Computed values

[GAM] tetragonal ordered Rb0.5K1.5S (space group P-4m2), using the CsK3S2 cell parameters: wavenumber of the lowest-lying optical phonon at the Brillouin zone centre (negative if imaginary) = 53.59 cm^-1
[hybrid DFT (HSE06)] tetragonal LuTiSn (space group P4/nmm): wavenumber of the lowest-lying optical phonon at the Brillouin zone centre (negative if imaginary) = 70.53 cm^-1
[vdW-DF-cx] tetragonal CuO (space group P4_2/mmc), ε_biax = +1.5% in the (100) plane (remark: without LO-TO splitting): highest phonon wavenumber at q = 0 (without LO–TO splitting) = 513 cm^-1 [lab value: unstrained CuO (monoclinic (tenorite), C2/c): highest zone-centre phonon 625 cm⁻¹ (powder, 300 K, Raman spectroscopy)]
[rVV10] rhombohedral ordered In0.25Ga0.75P0.75As0.25 (space group R3m), ε_biax = -0.5% in the (0001) plane: E_strain = 0.574 meV/atom, average of the two in-plane principal stresses (tension taken as positive) = -0.733 GPa
[DFT-PBEsol] monoclinic BaP3 (space group C2/m), ε_biax = +3% in the (100) plane: E_strain = 11.03 meV/atom, average of the two in-plane principal stresses (tension taken as positive) = 2.384 GPa
[DFT-PBEsol] Sr3CaSb4N4 (space group Cm): largest normal-mode wavenumber at the simulation cell's Brillouin-zone center = 639.0 cm^-1, ΔE_mix vs. P21/m CaSbN and P21/m SrSbN = 8.978 meV/atom
[DFT-PBEsol] trigonal HfZr4MoN6 (space group P3m1): ΔEf = -1.58 eV/atom
[DFT (r2SCAN)] orthorhombic ordered Cd0.25Zn0.75Te0.75Se0.25 (space group Pmm2): electron band mass = 0.11 m0
[MVS] orthorhombic Bi2SiO5 (space group Cmc2_1), ε_biax = -1% in the (100) plane: computed minimum direct band gap = 3.648 eV
[HISS+SOC] Sn2GeSi5 (space group P3m1), -0.8% biaxial strain in the (0001) plane: E_strain = 1.894 meV/atom, average of the two in-plane principal stresses (tension taken as positive) = -1.630 GPa
[optPBE-vdW] LaAuSi (space group Pmma) (remark: doubtful: it includes the strain energy of another functional's geometry): ΔEf = -0.76 eV/atom
[r²SCAN+SOC] monoclinic CdN6 (space group C2), +2.4% [100] uniaxial strain: computed band gap = 2.70 eV